Simulation summary

Calculations on Ni$_{4}$SrO$_{8}$ (R-3m) with r2SCANh yield a magnetic moment of 0.00 μB per atom.

With r2SCAN, we obtain for SnAlAgS$_{4}$ (I-4) a heat of formation of -0.70 eV/atom.

With r2SCAN, we obtain for the (0001) surface of Mn5Si3-type Zr5Si3 (P63/mcm) a surface energy γ of 1.88 J m-2.

With r2SCAN, we obtain for a (111) slab of lithium nickel dioxide (LiNiO$_{2}$) (C2/m) a work function φ of 4.70 eV.

Calculations on WSrBa$_{2}$O$_{6}$ (Fm-3m) with r2SCAN yield a shear modulus of 45.8 GPa and a Young's modulus E of 121 GPa.

With r2SCAN+U, we obtain for Ti$_{3}$FeRbO$_{8}$ (Cm) a heat of formation of -2.87 eV/atom.

With r2SCAN, we obtain for Ir$_{2}$MoTi$_{3}$ (Cmmm) a theoretical density of 11.54 g/cm³, an energy relative to competing phases of -9 meV per atom, a cohesive energy of 6.47 eV/atom and a total density of states (TDOS) at E$_{F}$ of 0.37 per eV per atom.

Calculations on NbRhSn (F-43m) with r2SCAN yield an energy of the PbFCl-type phase relative to this phase of 237 meV per atom.

Calculations on ZnNi$_{10}$P$_{3}$ (P-3m1) with r2SCAN+DMFT at 600 K with a fixed double counting yield a percentage of magnetic-ion-derived states at the poorer edge of the DMFT gap E$_{g}$, reported as 0 if E$_{g}$ is zero or set by a wide band of 0.00 %.

With r2SCAN, we obtain for Rb2KMg3H9 (P63/mmc) a heat of formation of -0.34 eV/atom.

Calculations on VCaO$_{2}$ (R-3m) with r2SCAN+U yield a heat of formation of -2.71 eV/atom.

With r2SCAN, we obtain for the Al$_{3}$TaZr$_{4}$ (111) surface (I4/mcm) a work function φ of 3.91 eV.

Calculations on PbTlSe$_{2}$ (Cmcm) with r2SCAN+rVV10 yield a magnetic moment of 0.00 μB per atom.

Calculations on the (100) surface of YSb3Se6 (P21/m) with r2SCAN+rVV10 yield a surface energy γ of 0.26 J m-2.

Calculations on the (100) surface of PH4Br (P4/nmm) with r2SCAN+rVV10 yield an IP of 6.03 eV.

With r2SCAN, we obtain for the (100) surface of V3Co20B6 (Fm-3m) a surface energy γ of 2.90 J m-2.

With r2SCAN+U, we obtain for the MnP$_{4}$O$_{11}$ (001) surface (P2$_{1}$/c) a surface energy γ of 0.64 J m-2.

Calculations on BiAgCa (P6$_{3}$mc) with AFQMC on cohesion (with the RPA's size correction) yield an atomisation energy per atom calculated with AFQMC of 2.99 eV/atom and a correlation share of E$_{coh}$ of 56 %.

With r2SCAN, we obtain for ScGa (Cmcm) a shear modulus of 52 GPa and a Young's modulus E of 129 GPa.

With r2SCAN, we obtain for caesium chlorate (CsClO$_{3}$) (R3m) a mean atomic volume of 19.6 Å^3/atom. As measured, it has a volume of 19.67 Å³/atom (298 K, diffraction).

Calculations on AlAgSeS (Pmm2) with HSE06 yield a calculated lowest direct bandgap of 2.01 eV.

Calculations on tetrachlorodiphosphine (P$_{2}$Cl$_{4}$) (P-1) with HSE06 yield a calculated band-gap energy of 3.30 eV.

With r2SCAN+rVV10, we obtain for β-BiI (C2/m) a magnetic moment of 0.00 μB per atom.

Calculations on the ZnGdGe (10-14) surface (P6$_{3}$/mmc) with r2SCAN yield a work function φ of 3.89 eV.

With r2SCAN, we obtain for the Co$_{2}$Fe (102) surface (P4/mmm) a surface energy γ of 2.72 J m-2.

With HSE06, with r2SCAN's spin-orbit correction, we obtain for YIn3S6 (R3) a calculated band gap E$_{g}$ in the photovoltaic cell of 2.06 eV.

With r2SCAN, we obtain for WLa$_{2}$O$_{6}$ (I-42m) a magnetic moment of 0.00 μB per atom.

Calculations on the (11-2) surface of Fe13Co2 (C2/m) with r2SCAN yield a surface energy γ of 2.73 J m-2.

With r2SCAN, we obtain for Sc2FeRh5B2 (P4/mbm) a theoretical density of 8.65 g/cm³, an energy relative to competing phases of -52 meV per atom, a cohesive energy of 6.04 eV/atom and a total density of states (TDOS) at E$_{F}$ of 0.27 per eV per atom.

Calculations on Mn$_{4}$BaKP$_{4}$ (Cmmm) with r2SCAN yield a shear modulus of 28 GPa and a Young's modulus E of 69 GPa.

Calculations on Ba4SrO5 (I4/m) with r2SCAN yield a heat of formation of -2.79 eV/atom.

With r2SCAN, we obtain for the (001) surface of CaFeO3 (Pnma) a surface energy γ of 1.05 J m-2.